First-principles data

compound  symmetry  system  observed  method  result
Ti3NbMn4  C2/m, monoclinic  -  -  r2SCAN  D(E) averaged from about 0.4 eV below to about 0.4 eV above EF 1.075 states/eV per atom; energy difference ΔE with respect to the Fmmm ordered configuration 1.582 meV atom⁻¹
Rh5Al3  Cmmm, orthorhombic  +2% isotropic strain within the (010) plane  -  r2SCAN  a-axis lattice constant 6.501 Å; unit cell dimension b 8.138 Å; c 4.176 Å; density ρ 8.952 g/cc; average distance from each atom to its closest neighbor 2.578 Å; minimum first-shell distance around Rh 2.547 Å
BaHfP2O8  P-3m1, trigonal  -  -  HSE06  calculated electronic band gap 6.27 eV
Pd8CuAuIn6  I4/mmm, tetragonal  under uniaxial strain of -0.5% in the [100] direction  -  r2SCAN  c 25.28 Å; density ρ 11.11 g/cc; average distance from each atom to its closest neighbor 2.782 Å; minimum first-shell distance around Au 2.751 Å; maximum first-shell bond length around gold 3.263 Å; average lateral strain 0.197 %
WS2  R-3m  -  WS2 (P63/mmc): formation enthalpy -62 kcal/mol, or -0.896 eV/atom (298 K)  rVV10  ΔEf -0.62 eV/atom
C5H16N2O10P2  P-1  at 1 GPa  C5H16N2O10P2 (P-1) at ambient pressure: volume 8.76 Å³/atom (193 K, diffraction)  LDA  volume per atom 7.8 Å3/atom
Ca2TaO3  Immm, orthorhombic  12 GPa  -  HSE06  calculated electronic band gap 0.00 eV
MnIn2SnO6  R3, rhombohedral  +1.5% isotropic strain within the (10-10) plane  -  PBEsol  D(E) averaged from about 0.2 eV below to about 0.2 eV above EF 0.209 states/eV per atom; spin polarization around the Fermi energy 93.27 %; largest atomic spin magnetic moment 4.361 μB; energy difference ΔE with respect to the unstrained lattice 3.223 meV atom⁻¹; average in-plane stress (tensile positive) 3.070 GPa
Sc6CN2  C2/m, monoclinic  -  -  MACE-MPA-0 (machine-learned potential)  bulk modulus K 93 GPa
Sn2Ge2C3  R3m, rhombohedral  -  -  PBEsol  D(E) averaged from about 0.4 eV below to about 0.4 eV above EF 0.240 states/eV per atom
Zr4SiN5  R-3m  at 4 GPa  -  optPBE-vdW  volume per atom 11.3 Å3/atom
IrRh5Al8  P2/m, monoclinic  +1.5% isotropic strain within the (001) plane  -  r2SCAN  volume per atom 14.9 Å3/atom